DFT results

Task: estimate the r2SCAN result for VBiO<sub>4</sub> in R3m.
Answer: crystal density 5.81 g/cm3 and energy of cohesion 5.04 eV/atom
In experiments on VBiO4 (pucherite, Pbcn), the density is 6.57 g/cm³.

Q: What does r2SCAN+rVV10 give for orthorhombic NbTiAg2S4 in Pmmn?
A: The net magnetic moment μ is 0.00 Bohr magnetons per atom.

Q: What does r2SCAN give for Ti3VMn2C in Fd-3m?
A: The volume is 13.6 Å^3/atom.

Q: What does r2SCAN give for GeNbO in C2/m?
A: The formation energy per atom is -1.27 eV/atom.

Q: What does HSE06 give for Hf<sub>3</sub>SiO<sub>8</sub> in I-42m?
A: The theoretical minimum direct band gap is 6.57 eV and the theoretical fundamental gap including spin–orbit effects is 6.31 eV.

Task: estimate the r2SCAN result for EuTiCr3As5 in P3m1 (remark: the magnetic order is undecided).
Answer: highest magnetic moment on any atom 6.74 μ_B, saturation magnetisation μ_0M_s 0.28 T, magnitude of the spin polarisation of the Fermi-level density of states 46 % and lowest energy among non-FM spin configurations, referenced to FM -56 meV per magnetic atom

Q: What does HSE06 give for inverse spinel Fe<sub>2</sub>NiO<sub>4</sub> in P4<sub>1</sub>22?
A: The theoretical band gap is 3.03 eV.

Task: estimate the r2SCAN+U result for NiHgO<sub>2</sub> in P6<sub>3</sub>/mmc.
Answer: theoretical band gap 1.54 eV

Q: What does r2SCAN+rVV10 give for CsTaS3 in Cmc21?
A: The net magnetic moment μ is 0.00 Bohr magnetons per atom.

Q: What does r2SCAN give for Zr<sub>2</sub>PbBaO<sub>6</sub> in Imm2?
A: The crystal density is 7.00 g/cm3, the energy relative to competing phases is 23 meV atom⁻¹ and the energy of cohesion is 6.48 eV/atom.

Task: estimate the r2SCAN+rVV10 result for ordered Hg<sub>0.6</sub>Cd<sub>0.4</sub>Te in R3m.
Answer: crystal density 7.01 g/cm3, energy relative to competing phases 2 meV atom⁻¹, energy of cohesion 2.04 eV/atom and DOS at the Fermi level 0.00 per eV per atom

Task: estimate the r2SCAN+U result for the (20-1) surface of NaCr2W2OF11 in C2.
Answer: surface energy per unit area 0.78 J/m2

Q: What does r2SCAN give for Cr5B in Cmcm?
A: The highest magnetic moment on any atom is 2.39 μ_B, the saturation magnetisation μ_0M_s is 0.00 T, the magnitude of the spin polarisation of the Fermi-level density of states is 0.00 % and the lowest energy among non-FM spin configurations, referenced to FM is -189 meV per magnetic atom.

Task: estimate the r2SCAN+rVV10 result for Te3SeO12 in R-3.
Answer: volume 10.8 Å^3/atom

Task: estimate the r2SCAN result for SnYSr<sub>2</sub>N<sub>3</sub> in P2<sub>1</sub>/m.
Answer: volume 19.1 Å^3/atom

Q: What does r2SCAN give for Li4CoFeS4 in P1?
A: The formation energy per atom is -1.04 eV/atom.

Task: estimate the r2SCAN+rVV10 result for MnCr<sub>2</sub>As<sub>2</sub> in P4/nmm.
Answer: formation energy per atom -0.28 eV/atom

Task: estimate the r2SCAN result for Ni<sub>9</sub>Hf<sub>2</sub>Ge(10-14) in R3m (non-spin-polarized).
Answer: surface energy per unit area 2.25 J/m2

Task: estimate the r2SCANh result for AlMgH<sub>5</sub> in P2<sub>1</sub>/c.
Answer: net magnetic moment μ 0.00 Bohr magnetons per atom

Task: estimate the PBEsol result for Sc3Co3Ge2As in P-62m.
Answer: formation energy per atom -0.80 eV/atom

Q: What does r2SCAN+rVV10 give for AuP in Imma?
A: The crystal density is 9.08 g/cm3 and the energy of cohesion is 3.78 eV/atom.

Task: estimate the HSE06 fit to orders result for NiCuO<sub>2</sub> in I4<sub>1</sub>/amd (transition: Néel).
Answer: Néel temperature in the mean-field approximation from a fit to HSE06 energies of magnetic configurations 394 K, HSE06 Weiss constant from a fit to ordered spin states -229 K, spin-wave bandwidth (HSE06, total-energy mapping) 246 meV and magnon speed from a fit to HSE06 energies of magnetic configurations 28.7 km/s

Task: estimate the HSE06+D3 result for CrCoF<sub>7</sub> in C2/m.
Answer: theoretical minimum direct band gap 3.02 eV, crystal density 3.58 g/cm3 and energy relative to competing phases 34 meV atom⁻¹

Q: What does r2SCAN give for Rh<sub>2</sub>Fe<sub>2</sub>ThYGeSi<sub>3</sub> in P4mm?
A: The crystal density is 7.87 g/cm3, the energy relative to competing phases is 24 meV atom⁻¹, the energy of cohesion is 5.64 eV/atom and the DOS at the Fermi level is 0.33 per eV per atom.

Task: estimate the r2SCAN+rVV10 result for AgCoAs in P2<sub>1</sub>/c.
Answer: volume 14.6 Å^3/atom

Q: What does r2SCAN+rVV10 give for CoBi<sub>2</sub>Te<sub>5</sub> in C2/m?
A: The formation energy per atom is -0.07 eV/atom.

Task: estimate the r2SCAN result for Mo6Fe5BeB6 in P21/m.
Answer: net magnetic moment μ 0.15 Bohr magnetons per atom

Task: estimate the r2SCAN+U result for zircon-type CrYO<sub>4</sub>.
Answer: bulk modulus B 138 GPa
Experiment gives CrYO4 (I41/amd) a bulk modulus of 136 GPa (zircon, powder, 300 K, high-pressure XRD).

Task: estimate the r2SCAN result for LiTiPtAl in F-43m.
Answer: formation energy per atom -0.93 eV/atom

Q: What does r2SCAN+U give for MnSiO<sub>3</sub>(110) in P2<sub>1</sub>/c?
A: The surface energy per unit area is 0.84 J/m2.

Q: What does r2SCAN+DMFT at 600 K with a fixed double counting give for MnFe3PtB4 in P42mc (double counting: fixed, kelvin: 600)?
A: The smaller of the magnetic-ion shares of the valence and conduction band edge states in DMFT, taken as 0 when no gap exists or a wide band sets it is 0.00 %.

Q: What does r2SCAN give for CaFe2O4-type Al<sub>2</sub>MgO<sub>4</sub>(001)?
A: The ionisation energy is 7.25 eV.